Computed values

* CoIr₂ (100) in C2/m, no. 12, film thickness 18.6 Å: r2SCAN+rVV10 (remark: doubtful: it includes the strain energy of another functional's geometry) surface energy 3.42 J/m2
* MoTa₃ (100) in Pmma, no. 51, film thickness 9.2 Å: HSE06 calculated band gap 0.00 eV
* AuCoIr₂La₆ in R3, no. 146, Rh substituting for Ir (next to 1 Au and 6 La), 1 of 6 replaced: r2SCAN substitution energy 0.19 eV
* Ga₃In₄N₇ in R3m, no. 160, neutral interstitial Cu atom, relative to the pure elements, supercell of 42 atoms: PBEsol formation energy 2.95 eV
* Ag2SiSe3 in P21/c, (010) surface, 3.4 Å film: HSE06 calculated band gap 2.78 eV
* IrNbTaTi (110) in F4̄3m, no. 216, film thickness 6.7 Å: MS-B86bl (remark: doubtful: it includes the strain energy of another functional's geometry) surface energy 2.59 J/m2
* Ga₂MoNb₂ (101) in P4/mbm, no. 127, film thickness 9.3 Å: HSE06 density of states within about 0.2 eV of the Fermi level 0.468 states/eV per atom
* AlV₃ in Pm3̄n, no. 223, Ag substituting for Al, 12.5% Ag doping: PBEsol density of states within about 0.4 eV of the Fermi level 1.401 states/eV per atom, net spin moment of the cell 0.000 μB, largest spin moment on one atom 0.000 μB
* Cu₂Ge in P4/nmm, no. 129, neutral Ge interstitial, 24-atom host supercell, Cu-rich regime: r2SCAN (remark: doubtful: the cell, or its vacuum, may be too small for this result) formation energy 1.08 eV
* BiSn₄La₃ in I4/mcm, no. 140, neutral missing Bi atom, relative to the pure elements, supercell of 32 atoms: PBEsol formation energy 1.62 eV
* orthorhombic FeSi₂: MS-B86bl calculated widest gap near the Fermi level 1.040 eV, calculated gap between filled and empty levels 1.040 eV [expt.: band gap 0.81 eV (beta (orthorhombic), single crystal, 4 K, optical transmission)]
* Sc₃As₂S in C2/c, no. 15: TM calculated band gap 0.00 eV
* Pt₅Co₃ in P4/mmm, no. 123: HSE06 (remark: doubtful: the cells may be in different spin or electronic states, so their differences needn't come from the stated change) density of states within about 0.2 eV of the Fermi level 0.359 states/eV per atom, spin polarisation near the Fermi level -26.69 %, largest spin moment on one atom 2.405 μB
* ZnCaBa (110) in P4/nmm, no. 129, film thickness 10.9 Å: PBEsol density of states within about 0.2 eV of the Fermi level 1.031 states/eV per atom
* FeHfScMg in P4mm, no. 99: r2SCAN+rVV10 formation energy 0.02 eV/atom
* CaCl2, (101) film, about 14 Å thick, with I for the outermost Cl: GW (G0W0 from r2SCAN) calculated smallest direct gap 6.884 eV